Computed values

With DFT (PBEsol), we obtain for LiSb3O4F2 in Amm2 a formation energy of -1.67 eV/atom.

With DFT (PBEsol), we obtain for AlSeF in C2/m (remark: doubtful: it includes the strain energy of another functional's geometry) a formation energy of -1.86 eV/atom.

Calculations on Cd5Mg2STe6 in Cm with PET-MAD-S 1.6 (machine-learned potential) yield a formation energy of -0.76 eV/atom.

Calculations on CoPu2 in P-62m with PET-OMat-S (machine-learned potential) (remark: doubtful: it relaxed to a cell whose proportions differ from the given one's by over 8%) yield a formation energy of -0.08 eV/atom.

With PET-OMat-S (machine-learned potential), we obtain for Mo2V7 in C2/m a formation energy of -0.06 eV/atom.

Calculations on LiAuCl2 in R-3m with SevenNet-0 (machine-learned potential) yield a formation energy of -1.06 eV/atom.

Calculations on C6Al2Cl10N2Te4 in P-1 with PET-MAD-S 1.6+D3(BJ) (machine-learned potential) yield a formation energy of -0.56 eV/atom.

Calculations on GaZnCuO3 in P3m1 with RPA@r²SCAN yield a formation energy of -1.37 eV/atom.

Calculations on Gd2Ag2In in P4/mbm with HSE06 hybrid DFT yield a formation energy of -0.38 eV/atom.

With WC, we obtain for BiSnAg in P-43m (remark: doubtful: it includes the strain energy of another functional's geometry) a formation energy of 0.05 eV/atom.

With LAK, we obtain for SnPdS in Pca21 (remark: doubtful: it includes the strain energy of another functional's geometry) a formation energy of -0.45 eV/atom.

With SevenNet-l3i5 (machine-learned potential), we obtain for Ca3Al2S5Se in R3 a formation energy of -1.49 eV/atom.

Calculations on CoPt2PdGe4 in Pm with r2SCAN meta-GGA (remark: doubtful: it includes the strain energy of another functional's geometry) yield a formation energy of -0.39 eV/atom.

Calculations on AlPdFe2C in P4/mmm with r2SCAN meta-GGA (remark: doubtful) yield a formation energy of -0.02 eV/atom.

Calculations on chromium diarsenide in C2/m with rSCAN (remark: doubtful: it includes the strain energy of another functional's geometry) yield a formation energy of -0.04 eV/atom.

With DFT (PBEsol), we obtain for In2Ni3 in Fddd a formation energy of 0.09 eV/atom.

Calculations on BiSeI in P21/m with DFT-LDA yield a formation energy of -0.58 eV/atom. Experiment gives BiSeI (Pnma) a formation enthalpy of -102.7 kJ/mol (powder, 298 K, EMF of concentration cells).

With r2SCAN meta-GGA, we obtain for NbCrW4CN5 in Pm a formation energy of -0.51 eV/atom.

Calculations on Zn3Pb2S4Se in R3m with TM (remark: doubtful: it includes the strain energy of another functional's geometry) yield a formation energy of -0.53 eV/atom.

Calculations on HfSb in Fm-3m with BEEF-vdW (remark: doubtful: it includes the strain energy of another functional's geometry) yield a formation energy of -0.23 eV/atom.

With SevenNet-0 (machine-learned potential), we obtain for Pb2CaO5 in P-1 a formation energy of -1.45 eV/atom.

With r2SCAN meta-GGA, we obtain for Ti2MnPt2CuIn2 in P-4m2 (remark: doubtful) a formation energy of -0.51 eV/atom.

With DFT-LDA, we obtain for Bi2ZnO6 in C2 (remark: doubtful: it includes the strain energy of another functional's geometry) a formation energy of -1.17 eV/atom.

With DFT (PBEsol), we obtain for ZnRb2Cl2Br2 in I4/mmm a formation energy of -1.58 eV/atom.

Calculations on Al4Co5Fe in P4/mmm with DFT-LDA (remark: doubtful: it includes the strain energy of another functional's geometry) yield a formation energy of -0.52 eV/atom.

Calculations on Sn4Ag3Co in P-3m1 with r²SCAN+rVV10 yield a formation energy of 0.10 eV/atom.

Calculations on In4P2BiSb in Pmm2 with PBEsol+D3(BJ) yield a formation energy of 0.02 eV/atom.

Calculations on ZrNiGeAs in P4/nmm with PET-OMat-S (machine-learned potential) yield a formation energy of -0.69 eV/atom.

Calculations on AlGaPAs in Cm with DFT (PBEsol) yield a formation energy of -0.42 eV/atom.

With LAK, we obtain for In5MgO8 in F-43m (remark: doubtful: it includes the strain energy of another functional's geometry) a formation energy of -2.04 eV/atom.

Calculations on Co2SnSeS2 in C2/m with PET-OMat-S (machine-learned potential) yield a formation energy of -0.32 eV/atom.

With SevenNet-0 (machine-learned potential), we obtain for Nb2Pd3Pt3 in Pmmm a formation energy of -0.57 eV/atom.